First-principles data

PtO2 (platinum(IV) oxide) [Fm-3m]; vdW-DF-cx; N(E) within ~0.2 eV of E_F: 0.528 states/eV per atom; average v_F: 4.944 10⁵ m/s; total energy with respect to the rutile-type structure: 322.2 meV/atom
CoSiH3 [Cmcm], under 4 GPa; r2SCAN+rVV10; N(E) within ~0.2 eV of E_F: 0.091 states/eV per atom
WTa2 [P-3m1]; LDA; N(E) within ~0.2 eV of E_F: 0.934 states/eV per atom; average v_F: 5.032 10⁵ m/s
RhIrO4 [Cmmm], at 16 GPa; PBEsol; N(E) within ~0.2 eV of E_F: 0.468 states/eV per atom
wüstite (ferrous oxide), R-3m starting geometry; BLYP; N(E) within ~0.2 eV of E_F: 0.650 states/eV per atom; average v_F: 3.077 10⁵ m/s; spin polarization around the Fermi energy: -98.95 %; maximum local spin moment: 3.600 Bohr magnetons [measured: ordered moment = 4.03 μB (for Fe, for the composition Fe₀.₉₉O, at 8 K, by neutron diffraction, on a powder)]
FeNiB [Fmmm], -1.5% uniaxial deformation along [001]; LDA (VWN); N(E) within ~0.2 eV of E_F: 0.981 states/eV per atom; spin polarization around the Fermi energy: -19.41 %; maximum local spin moment: 1.198 Bohr magnetons
1T-TiTe2 [P-3m1]; LDA; N(E) within ~0.2 eV of E_F: 0.466 states/eV per atom; average v_F: 4.662 10⁵ m/s
ZrFe2C [Fm-3m]; PBE (remark: doubtful); N(E) within ~0.2 eV of E_F: 0.095 states/eV per atom
PtNi3Si4 [R3]; MS2; N(E) within ~0.2 eV of E_F: 0.358 states/eV per atom
SnIn2Te4, sheet; WC; N(E) within ~0.2 eV of E_F: 0.256 states/eV per atom
Ba2ZrRuO6 [P4/mmm], using the Sr2ZrRuO6 cell parameters; r2SCAN+rVV10; N(E) within ~0.2 eV of E_F: 0.184 states/eV per atom; spin polarization around the Fermi energy: -87.49 %; maximum local spin moment: 1.477 Bohr magnetons
Nb2VRu3Si3 [Amm2]; SCAN; N(E) within ~0.2 eV of E_F: 0.773 states/eV per atom